We ran r²SCANh on CsAg5Te3 (P4_2/mnm, No. 136) and found that its a-axis lattice constant is 14.813 Å and its length of lattice vector c is 4.610 Å. In experiments on CsAg5Te3 (P42/mnm), a = 14.672, c = 4.601 Å (diffraction).
We ran r²SCANh on Heusler Mn2VAl and found that its spin contribution to the Mn magnetic moment is 3.65 Bohr magnetons and its spin contribution to the V magnetic moment is 2.39 Bohr magnetons. Experimentally, it has an ordered moment of 1.5 μB (for Mn, give or take 0.3, by neutron diffraction) and an ordered moment of 0.9 μB (for V, by neutron diffraction).
When spinel nickel chromite (Fd-3m, No. 227) is calculated with r²SCAN+D3 (remark: D3 may have made this false), the V/N is 10 Å³/atom. In the lab, it shows a volume of 10.24 Å³/atom (302 K, diffraction).
We ran r²SCANh on CsCdInTe3 (C2/c, No. 15) (based on the r²SCAN-rVV10 crystal structure) and found that its calculated minimum vertical gap between the valence and conduction bands is 2.25 eV. Measurements on it find a band gap of 1.78 eV (monoclinic).